Lattice constant c: theory against experiment

### SmSF (P4/nmm)
| source | value | notes |
|---|---|---|
| expt. | 6.875 Å | powder X-ray diffraction |
| expt. | 6.88 Å | single crystal, 293 K, single-crystal X-ray diffraction |
| DFT-PBEsol | 6.832 Å | calculated |

### LaB4 (P4/mbm)
| source | value | notes |
|---|---|---|
| expt. | 4.181 Å | UB4 type, single crystal, 293 K, X-ray diffraction |
| r²SCAN+D3 | 4.173 Å | calculated |
| rVV10 | 4.204 Å | calculated |
| DFT-PBE | 4.182 Å | calculated |
| AM05 | 4.147 Å | calculated |
| DFT-HSE06 | 4.163 Å | calculated |
| DFT (LDA) | 4.126 Å | calculated |
| optB86b-vdW | 4.175 Å | calculated |
| DFT-PBEsol | 4.151 Å | calculated |

### KSnS2 (R-3m)
| source | value | notes |
|---|---|---|
| expt. | 25.61 Å | diffraction |
| DFT-PBEsol | 22.12 Å | calculated |
| DFT-r2SCAN | 22.29 Å | calculated |

### Li3CeBi2 (P-3m1)
| source | value | notes |
|---|---|---|
| expt. | 7.478 Å | single crystal, single-crystal X-ray diffraction |
| DFT-PBEsol | 7.369 Å | calculated |

### MgCeCu2 (P63/mmc)
| source | value | notes |
|---|---|---|
| expt. | 8.654 Å | polycrystal, X-ray diffraction |
| DFT-PBEsol | 8.285 Å | calculated |

### NaFeAs (P4/nmm)
| source | value | notes |
|---|---|---|
| expt. | 7.04 Å | tetragonal, powder, diffraction |
| expt. | 7.028 Å | single crystal, X-ray diffraction |
| DFT-PBEsol | 6.846 Å | calculated |
| DFT-PBE | 6.978 Å | calculated |

### HfVSi (P4/nmm)
| source | value | notes |
|---|---|---|
| expt. | 7.135 Å | PbFCl type |
| DFT-r2SCAN | 7.144 Å | calculated |

### β-CuBr
| source | value | notes |
|---|---|---|
| expt. | 6.66 Å | wurtzite, 298 K |
| DFT-PBE | 6.645 Å | calculated |
| DFT-r2SCAN | 6.58 Å | calculated |
| PBE+D3(BJ) | 6.586 Å | calculated |